Computed values

Pt6Ca2Sb (space group No. 12) by r2SCAN meta-GGA => unscreened Drude ħω_p 3.82 eV, smallest principal Drude plasma energy ħω_p 3.43 eV, lowest-energy plasmon 11.87 eV, negative of the ratio of the real to the imaginary part of the permittivity at 633 nm 0.31, solar absorptance of an opaque sample 39 %, T_vis of a 10 nm film 26 %
Ca6Al2Bi (space group Immm) by r2SCAN meta-GGA => R(450 nm) 54 %, R(550 nm) 51 %, R(633 nm) 48 %, R(650 nm) 49 %
Mn2Cs2Cl7 (space group No. 65) by r2SCAN+U+rVV10 => size of the Mn NMR quadrupolar coupling C_Q 44.7 MHz, highest pure quadrupole resonance frequency of manganese 13.3 MHz
Zr4Li3F19 (space group No. 2) by HSE06 hybrid DFT => computed direct gap E_g^dir 8.10 eV, computed energy gap including spin-orbit interaction 8.10 eV
Ce3Ni2Sn7 (space group Cmmm) by r2SCAN meta-GGA => Ni–Sn nearest-neighbor distance 2.49 Å, Ce–Sn nearest-neighbor distance 3.25 Å
AlTaZr (space group No. 74) by r2SCAN meta-GGA => spectral width of the hyperbolic regime 0.00 eV, absorptive part ε_2 of the interband dielectric function averaged from 800 to 2500 nm 42
SrLiN (space group No. 131) by r2SCAN shifted to the HSE06 gap => computed absorption onset energy minus bandgap 0.87 eV, direct-transition absorption onset at α = 10 × 10⁴ cm⁻¹ 2.67 eV, 589 nm absorption coefficient due to k-conserving transitions 2.3 per μm, theoretical maximum power conversion efficiency of a 0.5 μm thick solar cell from direct absorption 11.5 %
CaW2Al4 (space group I4/mmm) by r2SCAN meta-GGA => C11 245 GPa, C12 89.5 GPa, C13 62.7 GPa, C33 322 GPa, C44 85.0 GPa, C66 114 GPa
MgCa3O4 (space group No. 123) by r2SCAN meta-GGA => zz component of the Mg electric-field-gradient tensor in its principal axis system -1.67 ×10²¹ V/m², electric field gradient asymmetry η at the magnesium nucleus 0.00, size of the Mg NMR quadrupolar coupling C_Q 8.03 MHz, highest pure quadrupole resonance frequency of magnesium 2.41 MHz
InNiO3 (space group No. 62) by r2SCAN+U => Ni 3d partial density of states at the Fermi level per eV per Ni atom 0.19, In 5s partial density of states at the Fermi level per eV per In atom 0.001, In 5p partial density of states at the Fermi level per eV per In atom 0.006, O 2p partial density of states at the Fermi level per eV per O atom 0.15
tetragonal dibarium magnesium disilicate by r2SCAN + SOC => spin splitting of the valence band 14 meV, SOC-induced conduction-band spin splitting 0.00 meV
IrSi (space group P21/c) by r2SCAN meta-GGA => formation energy -0.68 eV/atom [measured: IrSi (Pnma): formation enthalpy = -0.6612 eV/atom (powder, high-temperature mixing calorimetry)]
NaGe3AsP2 (space group Pmc21) by r2SCAN meta-GGA => effective mass of electrons along the crystallographic c axis 0.37 m_0, a-axis electron effective mass 0.48 m_0, m_e*[010] 0.54 m_0
double perovskite lanthanum nickel manganese oxide (space group No. 14) by r2SCAN+U shifted to the HSE06 gap => long-wavelength index of refraction 2.38, ε_inf 5.64, 589 nm refractive index 2.52, Δn (long-wavelength limit) 0.030, birefringence at 589 nm 0.035, Abbe number 11
C12H8Cl2N4Ni (space group P21/c) by r2SCAN+rVV10 => C–H nearest-neighbor distance 1.08 Å, C–N nearest-neighbor distance 1.16 Å, smallest carbon–carbon separation d_min 1.38 Å, Ni–N nearest-neighbor distance 2.09 Å, Ni–Cl nearest-neighbor distance 2.40 Å
W4VTa (space group No. 123) by r2SCAN meta-GGA => real part of the dielectric function at 633 nm -0.97, imaginary relative permittivity (2nk) at 633 nm 22